| compound | space group | case | method | remark | result | observed |
|---|---|---|---|---|---|---|
| Co4Rh | No. 166 | - | PET-OMat-S (machine-learned potential) | - | bulk elastic modulus 175 GPa | - |
| GaZnSrN | No. 129 | - | DFT (r2SCAN) | - | electron-phonon resistivity at 300 K 15.9 uOhm cm | - |
| SnW2P | No. 99 | - | DFT (LDA) | - | cell volume per atom 16.1 Å^3/atom | - |
| WCu | Pmmn | - | DFT (r2SCAN) | - | DOS near EF (about ±0.2 eV) 0.411 states/eV per atom; average electron speed at the Fermi level 5.435 10⁵ m/s; direction-averaged Drude plasma frequency 5.397 eV; direction-averaged ρλ 10.79 10⁻¹⁶ Ω m² | - |
| ordered Cd0.8Hg0.2S0.8Te0.2 | No. 44 | (001) plane strained biaxially by -1% | DFT (LDA) | doubtful: the gap is so narrow that the bands may be crossed or inverted | calculated lowest direct band-gap energy E_dir 0.090 eV | - |
| NiAs-type baria | - | - | vdW-DF-C09 | - | calculated bandgap energy 2.37 eV | BaO (cubic, Fm-3m): band gap 3.8 eV (300 K) |
| Cd4Mg2TeSSe4 | No. 12 | - | DFT-PBEsol | without LO-TO splitting | highest Γ-point phonon frequency 241 1/cm | - |
| Zr2AlSi2 | Immm | - | DFT-PBEsol | - | bulk elastic modulus 141 GPa | - |
| LaCo2Si2 | Fmmm | - | DFT-PBEsol | doubtful: it relaxed to a cell whose proportions differ from the given one's by over 8% | cell volume per atom 15.6 Å^3/atom | LaCo2Si2 (I4/mmm): volume 16.27 Å³/atom (diffraction) |
| Sn2PbTe3 | No. 71 | - | DFT-PBEsol | - | lowest optical-branch frequency at the BZ center (negative for an imaginary mode) 27.22 1/cm | - |
| GaSc2N3 | No. 156 | - | RPA@r²SCAN | - | heat of formation -1.27 eV atom⁻¹ | - |
| NiZnP | No. 216 | - | LAK | - | cell volume per atom 14.2 Å^3/atom | - |
| MgSr2Se3 | No. 71 | cell parameters taken from Ca2MgSe3 | hybrid DFT (HSE06) | - | calculated lowest direct band-gap energy E_dir 3.395 eV; median optical transition energy 7.195 eV | - |
| Sc2MgO4 | No. 160 | - | PET-OMat-S (machine-learned potential) | - | bulk elastic modulus 142 GPa | - |
| PtRhCu10 | C2/m | - | SevenNet-l3i5 (machine-learned potential) | - | bulk elastic modulus 164 GPa | - |
| Cs2TeN2 | No. 166 | - | DFT (r2SCAN) | - | heat of formation -0.77 eV atom⁻¹ | - |